## AlBN2 (Cm), Zn substituting for B (site 3 of 3), 16.7% Zn
PBE+D3(BJ) results
unit cell dimension a: 9.463 Å
unit-cell edge length b: 2.866 Å
c-axis length: 8.295 Å
average distance from the dopant site to its 4 nearest neighbors: 1.950 Å
relative change in mean atomic volume: 5.699 %

## In4Ga2PNAs4 (C222), S substituting for As (site 2 of 2), 25% S
PBE results
unit cell dimension a: 5.774 Å
unit-cell edge length b: 17.50 Å
c-axis length: 5.836 Å
average distance from the dopant site to its 4 nearest neighbors: 2.579 Å
relative change in mean atomic volume: 0.298 %

## Cu2 Se2 Tl1 (I4/mmm)
r2SCAN results
unit cell dimension a: 3.858 Å
c-axis length: 14.30 Å
experimental value: a = 3.852 Å (X-ray diffraction)

## As1 Nb2 P1 (Pc), hafnium substitutional on niobium (site 2 of 2), 1 in 16
r2SCAN results
unit cell dimension a: 4.814 Å
unit-cell edge length b: 4.817 Å
c-axis length: 6.295 Å
average distance from the dopant site to its 6 nearest neighbors: 2.627 Å
relative change in mean atomic volume: 0.729 %

## C2 Ta1 Ti1 (Pmmn)
r2SCAN results
unit cell dimension a: 3.115 Å
unit-cell edge length b: 4.402 Å
c-axis length: 6.215 Å

## matlockite PbFCl, indium substitutional on lead, under -1.5% of biaxial strain in the (001) plane, 12.5% In
PBE results
unit cell dimension a: 4.081 Å
c-axis length: 7.525 Å
average distance from the dopant site to its 4 nearest neighbors: 2.346 Å
relative change in mean atomic volume: -0.439 %

## triclinic ruthenium tetraphosphide
PBEsol results
unit cell dimension a: 4.697 Å
unit-cell edge length b: 7.129 Å
c-axis length: 7.507 Å
experimental value: a = 4.713 Å (diffraction, on the paper's own axes)

## Hf1 S1 Se1 (C2/m)
r2SCAN+D3(BJ) results
unit cell dimension a: 13.61 Å
unit-cell edge length b: 3.682 Å
c-axis length: 6.370 Å
ρ: 6.760 g/cm3
avg. NN distance rNN: 2.572 Å
avg. distance from Se to its 3 NNs: 2.666 Å

## Cd1 Ge2 O6 Zn1 (R3)
PBEsol results
unit cell dimension a: 5.071 Å
c-axis length: 14.39 Å

## potassium antimonide (P6_3/mmc)
PBEsol results
unit cell dimension a: 6.021 Å
c-axis length: 10.69 Å
ρ: 2.367 g/cm3
avg. NN distance rNN: 3.510 Å
shortest interatomic distance: 3.476 Å
experimental value: a = 6.025, c = 10.693 Å (Na3As type), density = 2.35 g/cm³ (Na3As type)

## Mo2 S1 Se3 (P3m1), nitrogen substitutional on sulfur, 1 in 4
r2SCAN+D3(BJ) results
unit cell dimension a: 3.254 Å
c-axis length: 12.80 Å
average distance from the dopant site to its 3 nearest neighbors: 1.999 Å
relative change in mean atomic volume: -1.231 %

## Hf3 N4 O6 Ti3 (Amm2)
r2SCAN results
unit cell dimension a: 10.23 Å
unit-cell edge length b: 3.922 Å
c-axis length: 10.14 Å

## InGa2Al3As6 (P1), Cd substituting for Ga (site 1 of 2), 1 in 4
PBEsol results
unit cell dimension a: 4.082 Å
unit-cell edge length b: 7.031 Å
c-axis length: 10.82 Å
average distance from the dopant site to its 4 nearest neighbors: 2.597 Å
relative change in mean atomic volume: 1.370 %

## trichromium silicide (Pm-3n), niobium substitutional on chromium, 16.7% Nb
PBEsol results
unit cell dimension a: 4.581 Å
average distance from the dopant site to its 14 nearest neighbors: 2.676 Å
relative change in mean atomic volume: 8.003 %

## Hf2 S5 Se1 Zr1 (P3m1), chlorine substitutional on sulfur (site 4 of 5), 1 in 20
PBE+D3(BJ) results
unit cell dimension a: 3.619 Å
c-axis length: 17.45 Å
average distance from the dopant site to its 3 nearest neighbors: 2.645 Å
relative change in mean atomic volume: -0.239 %

## alpha-tin(II) sulfide (Pnma), gallium substitutional on tin, 6.25% Ga
rev-vdW-DF2 results
unit cell dimension a: 11.28 Å
unit-cell edge length b: 3.980 Å
c-axis length: 4.327 Å
average distance from the dopant site to its 3 nearest neighbors: 2.465 Å
relative change in mean atomic volume: -1.437 %

## rhombohedral BiAlO3 (R3c)
PBEsol results
unit cell dimension a: 5.362 Å
c-axis length: 13.25 Å
ρ: 8.575 g/cm3
avg. NN distance rNN: 1.974 Å
shortest interatomic distance: 1.882 Å
experimental value: a = 5.375, c = 13.393 Å (trigonal), density = 8.201 g/cm³ (perovskite, from unit-cell volume)

## ZrTiGe2O8 (Immm), Al substituting for Ge, 1 in 6
PBE results
unit cell dimension a: 6.013 Å
unit-cell edge length b: 6.529 Å
c-axis length: 6.634 Å
average distance from the dopant site to its 6 nearest neighbors: 1.956 Å
relative change in mean atomic volume: -0.208 %

## Se1 Te2 Zn3 (C222)
PBEsol results
unit cell dimension a: 5.933 Å
unit-cell edge length b: 17.77 Å
c-axis length: 5.925 Å
ρ: 5.639 g/cm3
avg. NN distance rNN: 2.523 Å
avg. distance from Se to its 4 NNs: 2.478 Å

## MoSi7C8 (R3m), Ga substituting for Si (site 5 of 7), 14.3% Ga
r2SCAN results
unit cell dimension a: 3.118 Å
c-axis length: 62.08 Å
average distance from the dopant site to its 4 nearest neighbors: 1.996 Å
relative change in mean atomic volume: 2.271 %

## cubic perovskite potassium nickel trifluoride, cobalt substitutional on nickel, 1 in 6
PBE results
unit cell dimension a: 4.062 Å
average distance from the dopant site to its 6 nearest neighbors: 2.035 Å
relative change in mean atomic volume: 0.545 %

## cubic antiperovskite Ca3NBi
PBE results
unit cell dimension a: 4.916 Å
ρ: 4.796 g/cm3
avg. NN distance rNN: 2.662 Å
avg. distance from Bi to its 12 NNs: 3.476 Å
experimental value: a = 4.888 Å (powder X-ray diffraction)

## rock salt hafnium mononitride (Fm-3m), tin substitutional on hafnium, 25% Sn
PBEsol results
unit cell dimension a: 4.577 Å
average distance from the dopant site to its 6 nearest neighbors: 2.289 Å
relative change in mean atomic volume: 5.933 %

## wurtzite aluminum arsenide (P6_3mc)
r2SCAN results
unit cell dimension a: 4.005 Å
c-axis length: 6.587 Å